Simulation summary

DFT (r2SCAN) predicts that titanium dioxide-II has a cell volume per atom of 10.2 Å³/atom. Experimentally, TiO2 (P42/mnm) has a volume of 10.38 Å³/atom (diffraction).
DFT-PBE gives WOs [Pmma] a cell volume per atom of 15.2 Å³/atom.
r²SCAN+U gives tetragonal BaCrO3 [P4/mbm, no. 127] a cell volume per atom of 12.1 Å³/atom.
r²SCAN+U+rVV10 predicts that monoclinic ZnMnGe2O6 [C2/c, no. 15] has a cell volume per atom of 11.4 Å³/atom.
DFT (r2SCAN) predicts that orthorhombic LuMnAsSe [Pmmn, no. 59] has a cell volume per atom of 21.9 Å³/atom.
DFT-PBE gives triclinic MnCr(BO3)2 [P-1, no. 2] a cell volume per atom of 9.0 Å³/atom.
r²SCAN+U predicts that orthorhombic TlCrF3 [C222_1, no. 20] has a cell volume per atom of 16.3 Å³/atom.
DFT (r2SCAN) predicts that orthorhombic CePtGe [Amm2, no. 38] has a cell volume per atom of 22.2 Å³/atom.
r²SCAN+rVV10 gives cubic Cs4Sn3I12 [Im-3m, no. 229] a cell volume per atom of 45.0 Å³/atom.
r²SCAN+rVV10 gives rhombohedral Li5BiS4 [R-3m, no. 166] a cell volume per atom of 18.1 Å³/atom.
DFT-PBE gives hexagonal CaRu6B4 [P-6m2, no. 187] a cell volume per atom of 11.8 Å³/atom.
r²SCAN+U predicts that Cr2V7O10 [P-1] has a cell volume per atom of 10.3 Å³/atom.
r²SCAN+U gives tetragonal V(BF4)F [I-4, no. 82] a cell volume per atom of 11.6 Å³/atom.
DFT (r2SCAN) gives orthorhombic LaTl2 [Imma, no. 74] a cell volume per atom of 29.8 Å³/atom.
DFT (r2SCAN) predicts that orthorhombic Cu2N2ICl [Pmn2_1, no. 31] has a cell volume per atom of 22.7 Å³/atom.
DFT (r2SCAN) gives HfMn6Ga6 [Amm2] a cell volume per atom of 15.1 Å³/atom.
DFT (r2SCAN) gives tetragonal Ba2Mn3Sb2Te2 [P-4m2, no. 115] a cell volume per atom of 31.1 Å³/atom.
DFT-PBE gives tetragonal FeCo2B [I-4, no. 82] a cell volume per atom of 9.4 Å³/atom.
r²SCAN+rVV10 predicts that RbSeBr3 [P21/m] has a cell volume per atom of 33.6 Å³/atom.
DFT (r2SCAN) gives orthorhombic Y5Pd2In4 [Pbam, no. 55] a cell volume per atom of 24.4 Å³/atom.
DFT (r2SCAN) predicts that orthorhombic iridium disulfide [Pbcn, no. 60] has a cell volume per atom of 16.7 Å³/atom. In experiments on IrS2 (Pnma), the volume is 16.54 Å³/atom (diffraction).
DFT-PBE gives NaGdS2 [R-3m] a cell volume per atom of 23.5 Å³/atom. Measurements on it find a volume of 23.11 Å³/atom (304 K, diffraction).
DFT (r2SCAN) gives monoclinic K2Ca3Ge8 [C2/m, no. 12] a cell volume per atom of 28.1 Å³/atom.
DFT-PBE gives hexagonal TmPtIn [P-62m, no. 189] a cell volume per atom of 21.4 Å³/atom.